Simulation summary

## TaF5 (C2/m)
rev-vdW-DF2 results
remark: has imaginary modes
volume per atom: 15 A^3/atom
lab value: volume = 14.23 Å³/atom (diffraction)

## monoclinic HfO$_{2}$ (P2$_{1}$/c), N$_{\mathrm{O}}$-F$_{\mathrm{O}}$ complex, charge +1, spin 1/2, on the O site with 3 Hf at a mean 2.08 Å and the O site with 3 Hf at a mean 2.08 Å, about C1 symmetry, nucleus: O with 3 Hf at 2.06 to 2.16 Å, 2.75 Å from the atom with the most spin
DD-PBE0 on HSE06 geometries results
remark: this charge is never the stable one
a$_{iso}$(¹⁷O): -3.69 MHz
uniaxial hyperfine constant b of the oxygen-17 nucleus (A∥ = a + 2b): -3.60 MHz
¹⁷O nuclear quadrupole coupling e²Qq/h: 0.99 MHz
net spin within the atom's Voronoi cell: 0.020 electrons

## bare Ru(0001) surface relative to amorphous SiO$_{2}$ with 4.1 OH nm⁻², initial uptake of (benzene)(1,3-cyclohexadiene)ruthenium after the inhibitor (dimethylamino)trimethylsilane (100 Pa; a layer with a one-molecule gap in each cell wherever it stays), precursor at 10 Pa
transition-state theory on r2SCAN+rVV10 (no better than guessing on published processes) results
remark: this method missed its lab check on sticking probabilities; first steps on ideal surfaces, not a film's selectivity; one patch of a glass that a learned potential made; the limits are for a further step that takes 1 s or no time; the slab has a lower form; this approach missed its lab check on selectivity; uptake on Ru(0001) may be too high; uptake on SiO2 is rough
lower bound on the base-10 logarithm of the uptake rate on Ru(0001) relative to SiO$_{2}$ at 150 °C: 14.1
lower bound on the base-10 logarithm of the uptake rate on Ru(0001) relative to SiO$_{2}$ at 250 °C: 12.5
upper bound on log10 of the uptake-rate ratio, Ru(0001) to SiO$_{2}$, at 150 °C: 19.7
upper bound on log10 of the uptake-rate ratio, Ru(0001) to SiO$_{2}$, at 250 °C: 19.6

## fcc Cu(111) / Al4-terminated Pnma Al3Ni(011) junction, listed from the bottom up, matched at 20:2 surface cells, strained by up to 2.1%, each crystal's close-packed rows turned from the last one's by 7°
DFT (r2SCAN) results
remark: an idealized interface
interplanar distance across the Cu/Al$_{3}$Ni interface (Cu lower, Al$_{3}$Ni upper): 2.06 Å
nearest-neighbour Cu–Al distance from the lower Cu to the upper Al$_{3}$Ni: 2.32 Å
nearest-neighbour Cu–Ni distance from the lower Cu to the upper Al$_{3}$Ni: 2.45 Å

## gaseous SnCl4(py), name: tetrachloro(pyridine)tin
binary-encounter-Bethe (BEB) theory on Hartree-Fock orbitals with an ωB97M-V threshold results
remark: not checked against measurements
total electron-impact ionization cross section Q$_{ion}$(100 eV): 25.4 Å²
total electron-impact ionization cross section Q$_{ion}$(200 eV): 20.0 Å²
total electron-impact ionization cross section Q$_{ion}$(500 eV): 11.6 Å²
total electron-impact ionization cross section Q$_{ion}$(1000 eV): 7.00 Å²

## the first transition state in the aqueous cleavage of the Si-O bond of Si(OH)2-O in the ring Si(OH)2O(Si(OH)2O)2 (a cluster model of strained SiO2) by OH⁻, 3 further explicit waters, etchant at 1 mol/L, associative path; at this point: Si-O forms and 2 H transfers
B3LYP-D4/C-PCM results
Si–O distance to the leaving group: 1.754 Å
imaginary frequency magnitude: 963 cm-1
interatomic distance r(Si-O) for the developing bond: 1.869 Å
∠(incoming group···central atom–leaving group): 178 deg

## gallium-doped wurtzite Zn$_{0.67}$Mg$_{0.33}$O (12.5% of the cation sites) with 6.25% compensating cation vacancies, stress-free, one quasi-random Zn23Mg16Ga6O48 cell, lowest unconstrained path found for polarization reversal in 48 formula units
DFT (LDA) results
remark: not checked against measurements
energy barrier for polarization reversal: 15.7 meV per formula unit

## reaction TiF4* + SiI3* → TiF3* + SiFI3* on Si-terminated C49-TiSi2(021) (axes a < c < b)
r2SCAN+rVV10//rev-vdW-DF2 results
remark: the same calculation in rev-vdW-DF2 missed its lab check; the surface itself rearranges; an adsorbate has partly split; further bonds break past the saddle
E$_{a}$ relative to separately adsorbed reactants: 0.25 eV

## otherwise H-covered 4H-SiC(000-1) with bilayer steps, reaction SiH2(g) + CH3* → CH2(SiH3)* (insertion in a surface bond) at a surface Si atom at a step's edge, a neighbouring Si bears H, 2.62 nm² cell
ωB97M-V//r2SCAN+rVV10 with a CCSD(T) cluster correction results
remark: not checked against measurements; a structure isn't fully relaxed
adsorption energy before reaction, E(adsorbed) − E(separated): -0.40 eV
energy of reaction, from isolated reactants to product: -2.44 eV

## reaction Ir(cyclo[CCH2CH2CHCHCH2CH2CH])* → Ir* + cyclo[CCH2CH2CHCHCH2CH2CH]* on Si-terminated IrSi(011) (axes b < a < c)
optB88-vdW//rev-vdW-DF2 results
remark: the same calculation in rev-vdW-DF2 missed its lab check; only an estimate, as no saddle converged
activation energy from the adsorbed reactant: 1.59 eV

## the gas-phase dissociation FeCpMe(CO)⁺ → FeMe(CO)⁺ + Cp
ωB97M-V//ωB97X-D3(BJ) results
remark: not checked against measurements; a ground state's spin is unsure
dissociation energy at 0 K: 3.07 eV

## CH$_{2}$OH on ethylbenzene-modified Mo(110) (1.7 ethylbenzene molecules nm⁻²), 1.75 nm² cell, PhEt: ethylbenzene
r2SCAN+rVV10//rev-vdW-DF2 results
remark: the same calculation in rev-vdW-DF2 missed its lab check on clean surfaces; the search may have missed a lower arrangement of the layer; the clean surface's cell may differ in width
ΔΔE_ads vs. clean surface (positive = weaker binding): 0.16 eV

## isolated system of one neutral carbon atom and one neutral nitrogen atom, lowest electronic state found, classical scattering by the repulsive part of the potential, by centre-of-mass energy
scalar-relativistic Hartree-Fock results
remark: not checked against measurements
momentum-transfer cross section at 100 eV: 1.16 Å²
momentum-transfer cross section at 300 eV: 0.587 Å²
momentum-transfer cross section at 1000 eV: 0.205 Å²
momentum-transfer cross section at 3000 eV: 0.0666 Å²

## dissociation of MoCl$_{2}$Br⁻ into MoClBr and Cl⁻ in the gas phase
ωB97M-V//ωB97X-D3(BJ) results
remark: not checked against measurements
dissociation energy at 0 K: 2.94 eV

## gaseous GaMe2(NCO), name: (isocyanato)dimethylgallium
binary-encounter-Bethe (BEB) theory on Hartree-Fock orbitals with an ωB97M-V threshold results
remark: not checked against measurements
electron collisional ionisation rate coefficient in a Maxwellian plasma with kT_e = 2 eV: 1.9e-16 m³/s
electron collisional ionisation rate coefficient in a Maxwellian plasma with kT_e = 3 eV: 1.8e-15 m³/s
electron collisional ionisation rate coefficient in a Maxwellian plasma with kT_e = 5 eV: 1.3e-14 m³/s
electron collisional ionisation rate coefficient in a Maxwellian plasma with kT_e = 10 eV: 7.5e-14 m³/s

## the reaction Si2Cl6* → SiCl2SiCl3* + Cl* on Ni/Si-terminated NiSi(111) precovered with 2.6 Si per nm², 1.16 nm² cell
optB88-vdW//rev-vdW-DF2 results
remark: the same calculation in rev-vdW-DF2 missed its lab check on clean surfaces' barriers
activation energy from the adsorbed reactant: 0.41 eV
reverse barrier height, E$_{b}$,rev, from products at infinite separation on the surface: 1.33 eV
transition-state energy referenced to the vapor-phase reactant: -0.29 eV